Computed values

Co2NiAg [I4/mmm] | GGA-PBEsol | enthalpy of formation: 0.3 eV per atom
Zr2GeO6 [Immm] | SevenNet-l3i5 (machine-learned potential) | enthalpy of formation: -2.5 eV per atom
Mg2ZnPd [Fm-3m] | PET-OMat-S (machine-learned potential) | enthalpy of formation: -0.4 eV per atom
Cu2C [Pnnm] | AM05 | enthalpy of formation: 0.9 eV per atom
Pb2SnNbO6 [P4/mmm] | SevenNet-l3i5 (machine-learned potential) | enthalpy of formation: -1.6 eV per atom
InGa2AlO6 [R3] | GGA-PBE (remark: doubtful: it includes the strain energy of another functional's geometry) | enthalpy of formation: -2.0 eV per atom
SrMg2Bi2 [P-3m1] | r²SCAN | enthalpy of formation: -0.8 eV per atom
AgCu7O4 [P2/m] | r²SCAN (remark: doubtful: it includes the strain energy of another functional's geometry) | enthalpy of formation: -0.5 eV per atom
W3Ni2 [I4/mmm] | r²SCAN (remark: doubtful: it includes the strain energy of another functional's geometry) | enthalpy of formation: 0.1 eV per atom
Zr2Rh [I4/mcm] | PET-OMAD-S (machine-learned potential) | enthalpy of formation: -0.6 eV per atom
HfMoV2O8 [P2] | GGA-PBE | enthalpy of formation: -2.4 eV per atom
VTaSi2 [Pmm2] | AM05 (remark: doubtful: it includes the strain energy of another functional's geometry) | enthalpy of formation: -0.4 eV per atom
In2Ga3N5 [R3m] | PET-OMat-S (machine-learned potential) | enthalpy of formation: -0.2 eV per atom
GaBP2 [P3m1] | DFT-LDA | enthalpy of formation: -0.2 eV per atom
TaNb6C7 [R-3m] | vdW-DF-C09 (remark: doubtful: it includes the strain energy of another functional's geometry) | enthalpy of formation: -0.7 eV per atom
Ti2VCN2 [Imm2] | GGA-PBEsol | enthalpy of formation: -1.4 eV per atom
NiCoB2 [Pmn21] | WC (remark: doubtful: it includes the strain energy of another functional's geometry) | enthalpy of formation: -0.3 eV per atom
Sr2RuTiO6 [I4/m] | GGA-PBEsol | enthalpy of formation: -2.6 eV per atom
Sc4In3AlN8 [Pm] | DFT-LDA (remark: doubtful: it includes the strain energy of another functional's geometry) | enthalpy of formation: -1.3 eV per atom
Ba2SrZr3O9 [Pmm2] | r²SCAN (remark: doubtful: it includes the strain energy of another functional's geometry) | enthalpy of formation: -3.6 eV per atom
Au2BiInO4 [P-3m1] | r²SCAN | enthalpy of formation: -0.9 eV per atom
GeBi2Sb2Te7 [P3m1] | PET-OMAD-S (machine-learned potential) (remark: doubtful: it includes the strain energy of another functional's geometry) | enthalpy of formation: -0.2 eV per atom
GaAl5Sb6 [Pm] | GGA-PBEsol | enthalpy of formation: -0.1 eV per atom
cubic perovskite SrSnO3 | r²SCAN | enthalpy of formation: -2.4 eV per atom
ε-In2S3 | PBEsol+D3 (remark: doubtful: it includes the strain energy of another functional's geometry) | enthalpy of formation: -0.7 eV per atom [observed: In2S3 (I41/amd): formation enthalpy -356 kJ/mol]
HfZr2S6 [P-3m1] | GGA-PBEsol | enthalpy of formation: -1.4 eV per atom
CaMn2PAs [I4mm] | GGA-PBEsol | enthalpy of formation: -0.7 eV per atom
YSc4GaN6 [Cmmm] | GGA-PBEsol | enthalpy of formation: -1.6 eV per atom
Ca2ZrPbO6 [P4/mmm] | SevenNet-l3i5 (machine-learned potential) | enthalpy of formation: -2.3 eV per atom
ordered Hg0.5Zn0.5Te [P3m1] | r2SCAN+D3(BJ) (remark: doubtful: it includes the strain energy of another functional's geometry) | enthalpy of formation: -0.3 eV per atom
YTaO4 [P-4m2] | GGA-PBEsol | enthalpy of formation: -3.1 eV per atom [observed: YTaO4 (M' monoclinic, P2/c): formation enthalpy -2067 kJ/mol (powder, 298 K, oxide melt solution calorimetry with literature oxide enthalpies)]
InGa3O6 [R-3], R-3 order with 12% unlike pairs | SevenNet-l3i5 (machine-learned potential) | enthalpy of formation: -1.7 eV per atom